| crystal | space group | system | functional | remark | result | experiment |
|---|---|---|---|---|---|---|
| Ba2YFe3O8 | P4/mmm | (100) biaxial strain, ε = -1.5% | r²SCAN | - | cell parameter along the c axis 11.74 angstrom; ρ 6.096 g/cm3; ⟨dNN⟩ 2.081 angstrom; minimum distance from O to its nearest neighbors 1.838 angstrom; distance from oxygen to the furthest atom in its first coordination sphere 2.161 angstrom; out-of-plane strain normal to (100) 1.462 % | unstrained Ba2YFe3O8 (P4/mmm): a = 3.917, c = 11.825 Å (295 K, neutron powder diffraction) |
| As2O3 (arsenic trioxide) | R3m | - | HSE06+D3 | doubtful: two programs disagree under rVV10 | cell parameter along the c axis 11.39 angstrom | - |
| CaC4O4 (calcium squarate) | I41/amd | under uniaxial strain of -0.8% in the [100] direction | HSE06 | - | cell parameter along the c axis 10.26 angstrom; ρ 2.062 g/cm3; ⟨dNN⟩ 1.363 angstrom; minimum distance from C to its nearest neighbors 1.203 angstrom; distance from carbon to the furthest atom in its first coordination sphere 1.254 angstrom; mean ε_trans 0.122 % | unstrained CaC4O4 (SrADC type, tetragonal, I41/amd): a = 6.878, c = 10.201 Å (300 K, X-ray diffraction) |
| SnSeTe | I212121 | - | HSE06 | doubtful: two programs disagree under PBEsol | cell parameter along the c axis 10.82 angstrom | - |
| Nb4GaC2 | R-3m | under uniaxial strain of +2% in the [11-20] direction | r²SCAN | - | cell parameter along the c axis 35.15 angstrom; ρ 7.622 g/cm3; ⟨dNN⟩ 2.270 angstrom; minimum distance from Ga to its nearest neighbors 2.837 angstrom; distance from gallium to the furthest atom in its first coordination sphere 3.201 angstrom; mean ε_trans -0.561 % | - |
| C4H11NO2Te | Pmn21 | - | r²SCAN+D3(BJ) | doubtful | cell parameter along the c axis 6.114 angstrom | - |
| VTaSiC3 | P3m1 | under uniaxial strain of -1% in the [1-100] direction | r²SCAN | - | cell parameter along the c axis 8.175 angstrom; ρ 6.874 g/cm3; ⟨dNN⟩ 1.941 angstrom; minimum distance from Si to its nearest neighbors 1.915 angstrom; distance from silicon to the furthest atom in its first coordination sphere 1.924 angstrom; mean ε_trans 0.248 % | - |
| Se2S | P21 | - | r²SCAN+D3(BJ) | - | cell parameter along the c axis 4.757 angstrom; ρ 3.907 g/cm3; ⟨dNN⟩ 2.219 angstrom; conventional unit-cell parameter β 90.62 deg; minimum distance from Se to its nearest neighbors 2.217 angstrom; distance from selenium to the furthest atom in its first coordination sphere 2.378 angstrom | - |
| C40 chromium disilicide | - | under uniaxial strain of +2% in the [11-20] direction | HSE06 | - | cell parameter along the c axis 6.248 angstrom; ρ 5.175 g/cm3; ⟨dNN⟩ 2.432 angstrom; minimum distance from Si to its nearest neighbors 2.425 angstrom; distance from silicon to the furthest atom in its first coordination sphere 2.555 angstrom; mean ε_trans -0.309 % | unstrained CrSi2 (C40, P6222): a = 4.42, c = 6.35 Å, density 4910 kg/m³ |
| WMo2O8 | P-3m1 | +2% biaxial strain in the (001) plane | rev-vdW-DF2 | - | cell parameter along the c axis 5.853 angstrom; ρ 4.915 g/cm3; ⟨dNN⟩ 1.803 angstrom; minimum distance from W to its nearest neighbors 1.953 angstrom; distance from tungsten to the furthest atom in its first coordination sphere 1.953 angstrom; out-of-plane strain normal to (001) -4.465 % | - |
| Hf2CrMn3 | R-3m | +1.2% biaxial strain in the (10-10) plane | GGA-PBEsol | - | cell parameter along the c axis 11.83 angstrom; ρ 11.32 g/cm3; ⟨dNN⟩ 2.569 angstrom; minimum distance from Cr to its nearest neighbors 2.429 angstrom; distance from chromium to the furthest atom in its first coordination sphere 2.443 angstrom; out-of-plane strain normal to (10-10) -1.300 % | - |
| AgInTe2 (silver indium telluride) | I-42d | (100) biaxial strain, ε = +0.5% | HSE06 | - | cell parameter along the c axis 12.89 angstrom; ρ 5.782 g/cm3; ⟨dNN⟩ 2.814 angstrom; minimum distance from Te to its nearest neighbors 2.813 angstrom; distance from tellurium to the furthest atom in its first coordination sphere 2.816 angstrom; out-of-plane strain normal to (100) -0.641 % | unstrained AgInTe2 (chalcopyrite, I-42d): a = 6.457, c = 12.652 Å (powder X-ray diffraction), density 6.05 g/cm³ (298 K) |
| TaP (tantalum phosphide) | I41md | (100) biaxial strain, ε = -3% | r²SCAN | - | cell parameter along the c axis 11.08 angstrom; ρ 11.55 g/cm3; ⟨dNN⟩ 2.495 angstrom; minimum distance from P to its nearest neighbors 2.477 angstrom; distance from phosphorus to the furthest atom in its first coordination sphere 2.516 angstrom; out-of-plane strain normal to (100) 2.723 % | unstrained TaP (I41md): density 11.1 g/cm³ (given as specific gravity); unstrained TaP (NbAs type, I41md): a = 3.319, c = 11.341 Å |
| Au2Co2TeO6 | C2/m | - | r²SCAN | doubtful | cell parameter along the c axis 6.336 angstrom; conventional unit-cell parameter β 103.9 deg; avg. NN distance at the Au site (2 neighbors) 2.050 angstrom | - |
| Ti5Mo4 | P-3m1 | (10-10) biaxial strain, ε = -2.4% | r²SCAN | - | cell parameter along the c axis 7.754 angstrom; ρ 7.316 g/cm3; ⟨dNN⟩ 2.480 angstrom; minimum distance from Ti to its nearest neighbors 2.463 angstrom; distance from titanium to the furthest atom in its first coordination sphere 3.278 angstrom; out-of-plane strain normal to (10-10) 2.615 % | - |
| Zr5Ru4In | P4/mmm | under uniaxial strain of -2.4% in the [100] direction | r²SCAN | - | cell parameter along the c axis 17.67 angstrom; ρ 8.915 g/cm3; ⟨dNN⟩ 2.836 angstrom; minimum distance from Zr to its nearest neighbors 2.791 angstrom; distance from zirconium to the furthest atom in its first coordination sphere 3.301 angstrom; mean ε_trans 0.869 % | - |
| Ti2Mo2Ru | I4/mmm | under uniaxial strain of -1.2% in the [100] direction | r²SCAN | - | cell parameter along the c axis 15.76 angstrom; ρ 8.541 g/cm3; ⟨dNN⟩ 2.658 angstrom; minimum distance from Ru to its nearest neighbors 2.666 angstrom; distance from ruthenium to the furthest atom in its first coordination sphere 2.666 angstrom; mean ε_trans 0.269 % | - |
| TiP2O6F2 | P-3m1 | - | r²SCAN+D3(BJ) | doubtful | cell parameter along the c axis 5.767 angstrom | - |
| La2CdPtO6 | R-3 | under uniaxial strain of +1.2% in the [1-100] direction | HSE06 | - | cell parameter along the c axis 13.58 angstrom; ρ 8.212 g/cm3; ⟨dNN⟩ 2.107 angstrom; minimum distance from La to its nearest neighbors 2.356 angstrom; distance from lanthanum to the furthest atom in its first coordination sphere 2.665 angstrom; mean ε_trans -0.458 % | - |
| ErCoC | P42/mmc | under uniaxial strain of +1.6% in the [100] direction | GGA-PBEsol | - | cell parameter along the c axis 6.636 angstrom; ρ 9.170 g/cm3; ⟨dNN⟩ 2.016 angstrom; minimum distance from C to its nearest neighbors 1.788 angstrom; distance from carbon to the furthest atom in its first coordination sphere 1.818 angstrom; mean ε_trans -0.357 % | - |
| SiNH6F | R3m | at 2 GPa | HSE06+D3 | doubtful: two programs disagree under rev-vdW-DF2 | cell parameter along the c axis 14.28 angstrom; minimum distance from H to its nearest neighbors 1.049 angstrom | - |
| NbRu2Ni | P4/mmm | (100) biaxial strain, ε = -3.6% | r²SCAN | - | cell parameter along the c axis 3.589 angstrom; ρ 11.12 g/cm3; ⟨dNN⟩ 2.577 angstrom; minimum distance from Ru to its nearest neighbors 2.577 angstrom; distance from ruthenium to the furthest atom in its first coordination sphere 2.717 angstrom; out-of-plane strain normal to (100) 3.667 % | - |
| Nb5W4Co | P4/mmm | (100) biaxial strain, ε = -3% | r²SCAN | not the ground state; doubtful | cell parameter along the c axis 15.38 angstrom; ρ 13.19 g/cm3; ⟨dNN⟩ 2.733 angstrom; minimum distance from W to its nearest neighbors 2.744 angstrom; distance from tungsten to the furthest atom in its first coordination sphere 3.310 angstrom; out-of-plane strain normal to (100) 3.112 % | - |
| V8Zn | I4/mmm | -0.5% uniaxial strain along [100] | r²SCAN | - | cell parameter along the c axis 3.085 angstrom; ρ 6.519 g/cm3; ⟨dNN⟩ 2.560 angstrom; minimum distance from Zn to its nearest neighbors 2.631 angstrom; distance from zinc to the furthest atom in its first coordination sphere 3.085 angstrom; mean ε_trans 0.268 % | - |